{"formula": "CuRhRuTa", "sg": "Pmmm, #47", "xc": "AM05", "atomic volume [Å3/atom]": 13.8}
{"formula": "CaNi2SrZn", "sg": "Imm2, #44", "xc": "r²SCAN+rVV10", "atomic volume [Å3/atom]": 20.1}
{"formula": "B2 RuV", "sg": "Pm-3m, #221", "xc": "MS1", "atomic volume [Å3/atom]": 13.4, "expt.": "volume 13.50 Å³/atom (diffraction)"}
{"formula": "AuPS2", "sg": "Pm", "case": "+1% biaxial strain in the (100) plane", "xc": "HSE06+D3", "atomic volume [Å3/atom]": 23.3}
{"formula": "Br6Li2PTl", "sg": "R-3, #148", "xc": "DFT-r2SCAN", "atomic volume [Å3/atom]": 30.1}
{"formula": "HfO8Zn6", "sg": "Fm-3m, #225", "xc": "DFT-r2SCAN", "atomic volume [Å3/atom]": 10.7}
{"formula": "CdF6InMo", "sg": "P312, #149", "xc": "DFT-r2SCAN", "atomic volume [Å3/atom]": 18.2}
{"formula": "TeTi3", "sg": "Pm-3m, #221", "xc": "OFR2", "atomic volume [Å3/atom]": 17.3}
{"formula": "rock salt SSr", "xc": "DFT-r2SCAN", "atomic volume [Å3/atom]": 27.6, "expt.": "volume 27.27 Å³/atom (diffraction)"}
{"formula": "wurtzite AlN", "sg": "P63mc", "xc": "PET-OMat-S (machine-learned potential)", "atomic volume [Å3/atom]": 10.6, "expt.": "volume 10.43 Å³/atom (diffraction)"}
{"formula": "PdPtSn2S8", "sg": "P-1", "xc": "rVV10", "atomic volume [Å3/atom]": 21.4}
{"formula": "CuNiSb", "sg": "P4/nmm, #129", "xc": "PET-OMat-S (machine-learned potential)", "atomic volume [Å3/atom]": 15.6}